formula, symmetry, system, lab value, method, remark, result
Fe, Fm-3m, "(110) surface, 12.0 Å film", Fe (phase not stated): mean surface energy 2.1 J/m² (generally measured just below melting point), MEAM (force field), -, E_surf 2.35 J m⁻²
orthorhombic LuYAl₂O₆, "Imm2, no. 44", "neutral Lu antisite on the Al site, 40-atom supercell, referenced to the pure elements", -, SevenNet-l3i5 (machine-learned potential), -, E_f 0.70 eV
hexagonal RuIr, "P-6m2, no. 187", -, -, GGA-PBEsol, -, mean atomic volume 13.7 Å3/atom
orthorhombic AlNbO₄, "Pnc2, no. 30", "(010)-oriented surface, 11.5 Å thick", -, GGA-PBE, doubtful: it includes the strain energy of another functional's geometry, E_surf 1.70 J m⁻²
Ba2SrZr2SnO9, Cmmm, -, -, GGA-PBE, doubtful: the cell and its end members may not have kept one structure, Ba₃Zr₂SnO₉–Sr₃Zr₂SnO₉ mixing energy (Cmmm endmembers as reference) 0.229 meV/atom
trigonal Al₃PAs₂, "P3m1, no. 156", "(11-20)-oriented surface, 9.9 Å thick", -, HSEsol, -, electron affinity χ 4.43 eV
trigonal In₂GaAs₃, "P3m1, no. 156", "Ge incorporated on the Ga sublattice (site 1 of 2), 1 out of 6", -, GGA-PBE, doubtful, substitution energy 0.86 eV
tetragonal Th₂GaH₄, "I4/mcm, no. 140", "Si incorporated on the Ga sublattice, 1 out of 6", -, r²SCAN, "doubtful: the average over energy may be far from the value at the Fermi level itself, and can even change the other way", DOS near EF (about ±0.4 eV) 0.237 states/eV per atom
cubic Ga₃AlN₄, "P-43m, no. 215", "neutral Al vacancy, 32-atom supercell, referenced to the pure elements", -, PET-OMat-S (machine-learned potential), -, E_f 9.19 eV
monoclinic Pb₂SSe, "P2/m, no. 10", "(110)-oriented surface, 11.0 Å thick", "bulk PbS0.5Se0.5 (alloy, Fm-3m): band gap 0.33 eV (300 K)", LDA, -, calculated Eg^dir 0.626 eV
FePb2TaO6, Fm-3m, -, -, RPBE, -, magnetic moment 0.50 μB per atom
monoclinic Bi₃SbTe₆, "Cm, no. 8", "isolated sheet, 1 layer thick", -, PET-OMAD-S+D3(BJ) (machine-learned potential), -, cleaving energy 0.73 J m⁻²
cubic SrTiO₃, "Pm-3m, no. 221", "vanadium incorporated on the Ti sublattice, 1 out of 8", -, GGA-PBEsol, -, lattice constant a 3.886 angstrom; mean dopant–neighbour distance over the 6 closest atoms 1.908 angstrom; relative variation of the volume per atom -0.735 %
GaSb, -, "Sn incorporated on the Ga sublattice, 1 out of 16", -, GGA-PBEsol, doubtful, substitution energy 0.51 eV
tetragonal BaCdSbF, "P4/nmm, no. 129", -, -, GGA-PBE, -, calculated band gap 0.31 eV
theta-Al2Cu, I4/mcm, "(100) surface, 12.1 Å film", -, GGA-PBE, -, WF 4.37 eV
tetragonal HfTa₂C₃, "I4/mmm, no. 139", "(001)-oriented surface, 20.2 Å thick", -, r²SCAN, -, average distance from each atom to its closest neighbor 2.205 angstrom; slab thickness between the outermost nuclei 18.14 angstrom; shortest interatomic distance 2.085 angstrom
ZrS2, P21/c, "(001) surface, 9.3 Å film", "ZrS2 (P-3m1): ionisation energy 6.9 eV (single crystal, (001) face, photoemission threshold)", HSE06@PBE, -, ionization potential 5.86 eV
rhombohedral ScAl₂InO₆, "R3, no. 146", -, -, SevenNet-l3i5 (machine-learned potential), -, Debye characteristic temperature from elastic data 653.9 K
rhombohedral CuGaSTe, "R3m, no. 160", "(11-20)-oriented surface, 6.0 Å thick", -, PBE+D3(BJ), -, electron affinity χ 4.59 eV
trigonal ZrPtS₂Se₂, "P3m1, no. 156", "As incorporated on the S sublattice (next to 3 Zr), 1 out of 8", -, r²SCAN+rVV10, -, DOS near EF (about ±0.4 eV) 0.176 states/eV per atom
tetragonal Hf₄N₃, "I4/mmm, no. 139", -, -, PET-MAD-S 1.6 (machine-learned potential), -, mean atomic volume 13.2 Å3/atom
monoclinic Ta₂WPtSiGe₃, "Pm, no. 6", -, -, PET-OMat-S (machine-learned potential), -, mean atomic volume 16.2 Å3/atom
ScAg, -, "thin film exposing the (110) face, thickness ~10 Å, Zn replacing the outermost Sc atoms", -, r²SCAN+rVV10, -, WF 4.14 eV
B11 TiAg, -, "(100)-oriented surface, 7.3 Å thick", -, EAM (force field), -, E_surf 1.30 J m⁻²
Li2CuO2, Immm, "(010) surface, 5.6 Å film", -, GGA-PBE, doubtful, magnetic moment 0.20 μB per atom
rhombohedral MgIn₂Se₄, "R-3m, no. 166", -, -, vdW-DF-cx, -, mean atomic volume 27.7 Å3/atom
SnSSe, -, isolated sheet, -, PBE+D3, doubtful, electron affinity χ 5.34 eV
rhombohedral ZnNi₃O₄, "R-3m, no. 166", -, -, r²SCAN, -, maximum atom-resolved spin moment 1.569 μB
tetragonal SrCaTe₂, "P4/mmm, no. 123", "(110)-oriented surface, 12.9 Å thick", -, r²SCAN, -, calculated Eg^dir 2.225 eV
RhPtAl2, P4/mmm, "(110) surface, 8.8 Å film", -, GGA-PBEsol, -, DOS near EF (about ±0.2 eV) 0.326 states/eV per atom
Li2AgSn2, I41/amd, "(001) surface, 5.0 Å film", -, GGA-PBEsol, -, average distance from each atom to its closest neighbor 2.702 angstrom; slab thickness between the outermost nuclei 3.313 angstrom; shortest interatomic distance 2.626 angstrom